First-principles data

HSEsol predicts that Mg2Zn2STe3 (space group Pmm2, no. 25) (+3% uniaxial strain along [100]) has a computed electronic band gap of 2.00 eV.
optB88-vdW predicts that Mg3Hg3Se2S4 (space group Cm) has a computed electronic band gap of 0.85 eV.
HSE06 gives Li3NbV2Co3Al3 (space group Imm2) a computed electronic band gap of 0.91 eV.
SCAN gives MgHg2Zn2Te5 (space group I-4m2, no. 119) a computed electronic band gap of 0.41 eV.
HSE06+D3(BJ) predicts that As2Se3 (space group C2/m, no. 12) (+1.5% uniaxial strain along [100]) has a computed electronic band gap of 1.06 eV. Measurements on unstrained As2Se3 (amorphous) find an optical gap of 1.8 eV (approximate).
HSE06 gives InGa2Al3As6 (space group P3m1) (+4.5% biaxial strain in the (0001) plane, other dimensions held) a computed electronic band gap of 0.92 eV.
r2SCANh gives Gd2O3 (space group R-3c) a computed electronic band gap of 5.10 eV. In the lab, Gd2O3 (bixbyite, Ia-3) shows a band gap of 5.3 eV.
HSE06+D3(BJ) predicts that 1T-HfS2 (space group P-3m1, no. 164) (-0.75% biaxial strain in the (0001) plane) has a computed electronic band gap of 1.79 eV. Experiment gives unstrained HfS2 (1T octahedral layered, P-3m1) a band gap of 1.96 eV.
PBEsol predicts that half-Heusler TiIrSb (space group F-43m, no. 216) (+2.4% uniaxial strain along [110]) has a computed electronic band gap of 0.72 eV. When unstrained TiIrSb (F-43m) is measured, the optical gap is 2.4 eV (diffuse reflectance).
HSE06 gives double perovskite Sr2AlTaO6 (space group Fm-3m) (at 4 GPa) a computed electronic band gap of 5.24 eV.
HISS predicts that Ga2NSb (space group Pmc21, no. 26) (+1.2% uniaxial strain along [100]) has a computed electronic band gap of 0.00 eV.
rev-vdW-DF2 predicts that 2H-SnS2 (space group P-3m1) (+2.4% uniaxial strain along [11-20], other dimensions held) has a computed electronic band gap of 0.98 eV. When unstrained SnS2 (P-3m1) is measured, the band gap is 2.17 eV.
r2SCAN+SOC predicts that TiV3 (space group Fm-3m, no. 225) has a computed electronic band gap of 0.00 eV.
HSE06 predicts that Fe2AlSi (space group P4/mmm, no. 123) (-2.4% biaxial strain in the (100) plane) has a computed electronic band gap of 0.00 eV.
HSE06 predicts that Cs2InBiI6 (space group R-3, no. 148) has a computed electronic band gap of 1.08 eV.
GW (G0W0@r2SCAN) gives InGaS2Se (space group Cmc21, no. 36) (-2.25% uniaxial strain along [010], other dimensions held) a computed electronic band gap of 2.52 eV.
PBEsol predicts that KRbIn2As2O (space group Cm) has a computed electronic band gap of 0.77 eV.
r2SCAN+D3(BJ) gives Ag2InGaSeTe3 (space group P1, no. 1) (at 6 GPa) a computed electronic band gap of 0.97 eV.
HSE06 predicts that SrMgCu2Ge2 (space group P-3m1, no. 164) (on the lattice of SrMgZn2Ge2) has a computed electronic band gap of 0.00 eV.
rVV10 predicts that Ni5AsTe2 (space group I4/mmm, no. 139) has a computed electronic band gap of 0.00 eV.
GAM predicts that TaWMoAs3 (space group R3) (on the lattice of TaWMoP3) has a computed electronic band gap of 0.00 eV.
AM05 predicts that SrAg2Te2 (space group P-3m1) (on the lattice of CaAg2Te2) has a computed electronic band gap of 1.12 eV.
MN15 gives Ag2Al2Se3Te (space group C2, no. 5) (-3% biaxial strain in the (001) plane) a computed electronic band gap of 3.61 eV.
HLE16 predicts that PbS (space group P21/m) (at 3 GPa) has a computed electronic band gap of 1.45 eV. In the lab, PbS (galena, Fm-3m) at ambient pressure shows a band gap of 0.4 eV.
HSE06 predicts that Rb3ClBr2 (space group Immm, no. 71) has a computed electronic band gap of 5.51 eV.
HSE03 gives BeGeN2 (space group I-42d) (+2.4% biaxial strain in the (001) plane, other dimensions held) a computed electronic band gap of 4.15 eV. In the lab, unstrained BeGeN2 (Pmc21) shows a band gap of 4.9 eV (powder, diffuse reflectance).
WC predicts that Li4NCl (space group R-3m) (+1% biaxial strain in the (0001) plane, other dimensions held) has a computed electronic band gap of 1.76 eV.
PBEsol predicts that ZnV4GaC2 (space group P-6m2, no. 187) has a computed electronic band gap of 0.00 eV.
HSE06 gives TiHfCu2Ge4 (space group P4mm, no. 99) a computed electronic band gap of 0.00 eV.
PBEsol gives B19 TiAu (-1% biaxial strain in the (100) plane) a computed electronic band gap of 0.00 eV.
MS2 gives LaYSeTe (space group R3m) a computed electronic band gap of 0.00 eV.
GW (G0W0@HSE06) predicts that beta-C2H2O4 (at 2 GPa) has a computed electronic band gap of 7.13 eV.